Simulation summary

Q: What does r2SCAN+SOC give for a (100)-oriented PdLaGeP surface (space group P4/nmm) (6.2 Å film)?
A: The work function is 3.65 eV.

Task: estimate the DFT-PBEsol result for a (110)-oriented Al3Mn4Ta surface (space group P4/mmm) (4.2 Å film).
Answer: work function 4.68 eV

Task: estimate the DD-RSH-CAM result for substitutional Mn on the Ni site in NiO (space group R-3m) (1 in 14).
Answer: theoretical largest energy gap near the Fermi level 3.512 eV, theoretical electronic gap between occupied and empty levels 3.512 eV, total spin magnetic moment of the cell 3 μ_B and highest spin moment of any atom 4.399 μ_B
Experiment gives undoped NiO (R-3m) a band gap of 4.0 eV (powder, O K-edge x-ray emission and absorption).

Q: What does DFT-PBEsol give for a (010)-oriented Cd2CaCs2S4 surface (space group C2/m) (8.4 Å film)?
A: The IP is 4.15 eV.

Q: What does DFT (LDA) give for a (010)-oriented Al6Cu2AgNi surface (space group Cm) (6.2 Å film) (remark: doubtful: it includes the strain energy of another functional's geometry)?
A: The specific surface energy is 1.48 J/m².

Q: What does CAM-B3LYP give for a neutral O vacancy (next to 1 V) in VNbW2O10 (space group P4mm) (28-atom cell) (remark: doubtful)?
A: The theoretical largest energy gap near the Fermi level is 3.744 eV.

Q: What does DFT-PBEsol give for S substituting for O in Sr3NiPbO6 (space group R-3c) (1 in 24)?
A: The total spin magnetic moment of the cell is 7.932 μ_B and the highest spin moment of any atom is 1.497 μ_B.

Q: What does DFT-r2SCAN give for a (0001)-oriented Pt3MnSb8 surface (space group R-3) (3.7 Å film) (remark: not the ground state)?
A: The electron spin polarization in an energy window around EF is -6.24 % and the highest spin moment of any atom is 3.586 μ_B.